DFT results

We ran LDA on CuZn$_{3}$Te$_{4}$ (copper zinc telluride) in P$\bar{4}$3m, #215 (-2% biaxial strain parallel to (110)) and found that its average volume per atom is 25.9 Å^3/atom. We ran PBEsol on Zr$_{2}$PtAu intermetallic in P4/mmm, #123 and found that its average volume per atom is 18.3 Å^3/atom. We ran HSE06 on stannite Cu$_{2}$CdGeTe$_{4}$ and found that its average volume per atom is 28.9 Å^3/atom. We ran AM05 on TiSnTe (titanium tin telluride) in P4/nmm, #129 and found that its average volume per atom is 21.6 Å^3/atom. When TlO (thallium oxide) in I4/mmm, #139 is calculated with LDA, the average volume per atom is 19.3 Å^3/atom. We ran MACE-MPA-0 (machine-learned potential) on VTaCN in P$\bar{6}$m2, #187 and found that its average volume per atom is 11.7 Å^3/atom. When Zn5S2SeTe2 in C2/m is calculated with r2SCAN+rVV10, the average volume per atom is 19.7 Å^3/atom. When Zr$_{3}$Mo intermetallic in Imma, #74 is calculated with PET-OMAD-S (machine-learned potential) (remark: doubtful), the average volume per atom is 19.5 Å^3/atom. When AgPdZn2 in P4/mmm is calculated with PET-OMAD-S (machine-learned potential) (remark: doubtful: it relaxed to a cell whose proportions differ from the given one's by over 8%), the average volume per atom is 14.3 Å^3/atom. We ran MACE-MPA-0 (machine-learned potential) on CdZn$_{2}$STe$_{2}$ in I$\bar{4}$m2, #119 (uniaxially strained by -1.5% along [001]) and found that its average volume per atom is 28.5 Å^3/atom. In the lab, Ni2In (P63/mmc) shows a volume of 12.97 Å³/atom (diffraction). We ran LDA on Ni$_{2}$In intermetallic in Fd$\bar{3}$m, #227 and found that its average volume per atom is 13.0 Å^3/atom. When LaYInGe (lanthanum yttrium indium germanide) in Amm2, #38 is calculated with MACE-MPA-0 (machine-learned potential), the average volume per atom is 27.9 Å^3/atom. When Mg$_{2}$ZnAl$_{6}$ intermetallic in C2/m, #12 is calculated with HSE06, the average volume per atom is 18.5 Å^3/atom. When BiAuOSe in Cmme, #67 is calculated with MACE-MPA-0 (machine-learned potential), the average volume per atom is 20.2 Å^3/atom. When Li3PTe4 in P-43m is calculated with HSE06, the average volume per atom is 39.9 Å^3/atom. When Ga$_{2}$SeS$_{4}$ in C2/m, #12 is calculated with rVV10, the average volume per atom is 22.8 Å^3/atom. When BiGaO3 in Cm is calculated with LDA, the average volume per atom is 12.7 Å^3/atom. We ran vdW-DF-cx on Hg2Zn4S5Se in R3m and found that its average volume per atom is 22.4 Å^3/atom. When NiC$_{2}$N$_{2}$Se$_{2}$ in C2/m, #12 is calculated with rVV10, the average volume per atom is 17.7 Å^3/atom. We ran PBEsol on Li$_{3}$ReO$_{4}$ (lithium rhenium oxide) in I$\bar{4}$2m, #121 and found that its average volume per atom is 10.8 Å^3/atom. In experiments on MoN (P63mc), the volume is 10.01 Å³/atom (diffraction). When molybdenum mononitride in P6$_{3}$/mmc, #194 is calculated with rev-vdW-DF2, the average volume per atom is 10.0 Å^3/atom. We ran LDA on MgZn$_{4}$O$_{5}$ (magnesium zinc oxide) in R$\bar{3}$m, #166 and found that its average volume per atom is 9.3 Å^3/atom. We ran HSE06 on Co$_{2}$Pt$_{8}$ZnCd intermetallic in I4/mmm, #139 (pressure: 15 GPa) and found that its average volume per atom is 14.1 Å^3/atom. When Mg2GeO4 (Fd-3m) is measured, the volume is 10.01 Å³/atom (diffraction). We ran PBEsol on magnesium orthogermanate in P$\bar{3}$m1, #164 and found that its average volume per atom is 11.0 Å^3/atom. We ran PBEsol on Cs$_{2}$PbZnF$_{6}$ (cesium lead zinc fluoride) in Fm$\bar{3}$m, #225 and found that its average volume per atom is 18.0 Å^3/atom. We ran PBEsol on PbGe$_{7}$ (lead germanide) in P$\bar{4}$m2, #115 and found that its average volume per atom is 24.9 Å^3/atom. In the lab, Sn (I41/amd) shows a volume of 27.05 Å³/atom (diffraction). When fcc elemental tin is calculated with LDA, the average volume per atom is 25.7 Å^3/atom. When Ba2IBr3 in P-4m2 is calculated with PBEsol, the average volume per atom is 38.8 Å^3/atom. When Ba2Y2O5 in C2/m is calculated with PBEsol, the average volume per atom is 16.9 Å^3/atom. We ran PBEsol on CaMg$_{2}$H$_{6}$ (calcium magnesium hydride) in P4/mmm, #123 (+2.4% biaxial strain parallel to (110)) and found that its average volume per atom is 12.0 Å^3/atom. In experiments on Na3SbSe4 (I-43m), the volume is 26.38 Å³/atom (diffraction). When cubic Na3SbSe4 in I-43m is calculated with PET-OMAD-S+D3(BJ) (machine-learned potential), the average volume per atom is 23.3 Å^3/atom. We ran PBEsol on CdHgS$_{2}$ (cadmium mercury sulfide) in C2, #5 and found that its average volume per atom is 21.9 Å^3/atom.